Computed values

Y2ScInN4 [C2/m], -1% biaxial strain in the (100) plane; DFT-PBE; static dielectric constant 50.3
carobbiite (KF); r2SCAN+D3(BJ)-ATM (remark: doubtful); hole mass (harmonic mean over directions) 2.815 m_e
rutile NiF2 [P42/mnm]; DFT-PBEsol; largest spin moment on one atom 1.562 μB; vs experimental value: ordered moment = 2 μB (rutile, for Ni)
Sr2SnNbO6 [P4/mmm]; DFT (r2SCAN); density of states within about 0.2 eV of the Fermi level 0.329 states/eV per atom
shandite-type Rh₃Pb₂Se₂; r2SCAN+rVV10; theoretical band gap 0.00 eV
AuAlNI [R3m]; DFT (LDA) (remark: doubtful: it relaxed to a cell whose proportions differ from the given one's by over 8%); formation energy -0.46 eV/atom
hexagonal diamond Si, +2.4% uniaxial strain along [0001], other dimensions held; PET-OMAD-S (machine-learned potential) (remark: without LO-TO splitting); highest zone-center phonon frequency 491 cm-1; vs experimental value: unstrained Si (4-layer polytype, P63/mmc): highest zone-centre phonon = 516 cm⁻¹ (powder, Raman at room temperature)
Hf2PbSiO8 [I-4m2]; HSE06@PBE; theoretical smallest direct gap 3.688 eV
orthorhombic InAl₂Sb₂As [Imm2, no. 44]; DFT (LDA); formation energy -0.18 eV/atom
trigonal CoAuAl [P3m1, no. 156]; DFT-PBEsol; density 11.09 g/cm³; mean distance to the nearest neighbour 2.511 Å; lattice constant a 2.815 Å; lattice constant c 6.174 Å; mean distance from the Au site to its 12 nearest neighbours 2.775 Å
hexagonal AlB₅As₆ [P-62m, no. 189]; GFN1-xTB (tight binding) (remark: doubtful: it relaxed to a cell whose proportions differ from the given one's by over 8%); theoretical band gap 0.42 eV
half-Heusler ZrCoBi, -1% uniaxial strain along [001]; r2SCAN0; theoretical smallest direct gap 3.274 eV
tetragonal Cu₂ZnSnS₄ [I-4, no. 82], -3% uniaxial strain along [001], other dimensions held; GLLB-SC; theoretical smallest direct gap 1.190 eV
cubic Pd₂CoNi [Fm-3m, no. 225], at 6 GPa; DFT-PBEsol; net magnetic moment 0.83 μB/atom
MgCdZn4O6 [P2/m]; MACE-MPA-0 (machine-learned potential); shear modulus (Hill average) 53.14 GPa; Young's modulus (Hill average) 143.3 GPa; Poisson's ratio (Hill average) 0.348; longitudinal speed of sound in a polycrystal 5.969 km/s; transverse speed of sound in a polycrystal 2.882 km/s; elastic Debye temperature 437.8 K
trigonal Sc₂InN₃ [P-3m1, no. 164], +2% uniaxial strain along [0001], other dimensions held; hybrid DFT (HSE06); theoretical smallest direct gap 3.250 eV
rhombohedral Ge₇S₃Se₄ [R3m, no. 160], R3m order with 29% unlike pairs; MACE-MPA-0 (machine-learned potential); lowest optical phonon at the zone centre (negative if imaginary) 28.97 cm⁻¹
LaYCo6Sn4 [P6/mmm]; DFT (LDA) (remark: doubtful); density of states within about 0.4 eV of the Fermi level 0.901 states/eV per atom
hexagonal Ti₃P₂S₃ [P-62m, no. 189]; DFT (LDA); theoretical band gap 0.00 eV
MnFe4Co5 [P2/m]; r2SCAN+rVV10 (remark: doubtful: it includes the strain energy of another functional's geometry); formation energy 0.13 eV/atom
rhombohedral ScTiC₂ [R-3m, no. 166], -1% uniaxial strain along [0001]; RPBE; density of states within about 0.2 eV of the Fermi level 0.438 states/eV per atom; mean Fermi velocity 5.671 10⁵ m/s
MgAgP [Pnma]; revPBE+D3; lowest optical phonon at the zone centre (negative if imaginary) 17.67 cm⁻¹
BaYCu2O5 [P4/mmm], -0.75% biaxial strain in the (001) plane; DFT (r2SCAN); strain normal to the (001) plane 0.707 %
tetragonal PbSnO₂S [P4/mmm, no. 123]; DFT-PBE; lowest optical phonon at the zone centre (negative if imaginary) -145.2 cm⁻¹
cubic AlSb [F-43m, no. 216], -1% uniaxial strain along [111]; MACE-MPA-0 (machine-learned potential); volume 29.8 Å³/atom; vs experimental value: unstrained AlSb (F-43m): volume = 28.86 Å³/atom (diffraction)
tetragonal HgZnSiSe₄ [I-4, no. 82]; DFT-PBE; elastic constant C13 26.70 GPa; elastic constant C33 46.21 GPa; elastic constant C44 24.54 GPa
chalcopyrite CuGaSe₂, at 6 GPa; DFT-PBEsol; lowest optical phonon at the zone centre (negative if imaginary) 49.60 cm⁻¹
trigonal CdS [P3₁21, no. 152]; TPSS; theoretical band gap 0.76 eV; vs experimental value: CdS (hexagonal, P63mc): band gap = 2.42 eV
Hf2ZrNbO8 [Pmm2]; DFT (LDA) (remark: doubtful); density of states within about 0.4 eV of the Fermi level 0.248 states/eV per atom
SnGe3O8 [C2], on the lattice of SnSi3O8; HSE06@PBE; theoretical band gap 4.59 eV
CdMg3S2Se2 [P3m1], at 8 GPa; MACE-MPA-0 (machine-learned potential); elastic constant C11 87.55 GPa; elastic constant C12 76.96 GPa; elastic constant C13 63.55 GPa; elastic constant C33 101.6 GPa; elastic constant C44 1.95 GPa
SiO2 [C2]; PET-OMat-S+D3(BJ) (machine-learned potential); volume 17.2 Å³/atom; vs experimental value: SiO2 (P3121): volume = 12.62 Å³/atom (diffraction)